Computed values

When HgS₂Zn [Cm] is calculated with GGA-PBE, the reciprocal of the direction-averaged inverse hole effective mass is 0.175 m0.
We ran GGA-PBEsol on C54 TiSi2 [Fddd] (+1.2% biaxial strain in the (001) plane) and found that its longest center-to-vertex distance in the Ti coordination polyhedron is 2.782 angstrom and its out-of-plane strain normal to (001) is -0.281 %.
Experimentally, La2NiO4 (Cmce) has a volume of 13.46 Å³/atom (diffraction). When La₂NiO₄ [Fmmm] is calculated with GGA-PBEsol, the atomic volume is 13.0 Å³/atom.
When Al₄AsIn₄P₄Sb₃ [R3m] is calculated with AM05, the atomic volume is 26.5 Å³/atom.
When Al₄GaInN₆ [P3m1] (+2% (10-10) biaxial strain) is calculated with LDA, the atomic volume is 11.5 Å³/atom.
Measurements on MnPd2Sb (Fm-3m) find an ordered moment of 4.4 μB (for Mn, magnetic and neutron diffraction study). When Heusler MnPd₂Sb is calculated with TPSS, the electronic DOS in a window of about ±0.4 eV centered on the Fermi energy is 0.432 states/eV per atom, the spin polarisation of the electronic states near the Fermi level is -9.13 % and the largest atomic spin magnetic moment is 4.006 μB.
Experimentally, MoSSe (P3m1) has a band gap of 1.96 eV (film, 1 layer, 13 K, scanning tunnelling spectroscopy). When MoSSe [P-6m2] is calculated with r²SCAN, the theoretical bandgap energy is 0.74 eV.
We ran GGA-PBE on F₃LiTa [P6₃/mmc] (-2.4% strain applied along the [1-100] axis) and found that its atomic volume is 18.0 Å³/atom.
Measurements on unstrained CoF2 (P42/mnm) find an ordered moment of 2.57 μB (for Co, at a low temperature). We ran GGA-PBEsol on rutile CoF₂ (-1.5% (001) biaxial strain) and found that its largest atomic spin magnetic moment is 2.558 μB, its energy relative to the unstrained structure is 2.990 meV/atom and its average in-plane normal stress (+ tensile, − compressive) is -2.338 GPa.
When CrPI [P-6m2] (on the lattice of MoPI) is calculated with optB88-vdW, the magnetic moment per atom is 0.99 μB per atom.
We ran GGA-PBE on GeN₄Si₂ [R3m] (uniaxial strain ∥ [1-100]: +2.4%, transverse dimensions constant) and found that its mean distance to the closest neighbouring atom is 1.877 angstrom, its shortest center-to-vertex distance in the N coordination polyhedron is 1.822 angstrom and its longest center-to-vertex distance in the N coordination polyhedron is 2.009 angstrom.
When C₅Si₄Sn [Imm2] is calculated with LDA, the reciprocal of the direction-averaged inverse hole effective mass is 0.592 m0.
We ran GGA-PBE on Al₂LiNaS₄ [C222₁] (remark: doubtful: it includes the strain energy of another functional's geometry) and found that its E_f is -1.22 eV per atom.
We ran AM05 on Mn6GaSn [P-6m2] (spins ferromagnetic) and found that its magnetic moment per atom is 1.04 μB per atom.
We ran GGA-PBEsol on Cd₆S₃SeTe₂ [P3m1] and found that its E_f is -0.48 eV per atom.
We ran GGA-PBE on FeMnNi₃Pd₃ [Amm2] (+0.75% strain applied along the [010] axis) and found that its electronic DOS in a window of about ±0.2 eV centered on the Fermi energy is 0.702 states/eV per atom, its spin polarisation of the electronic states near the Fermi level is -49.82 %, its largest atomic spin magnetic moment is 3.683 μB, its energy relative to the unstrained structure is 0.338 meV/atom and its uniaxial stress (tension positive) is 1.053 GPa.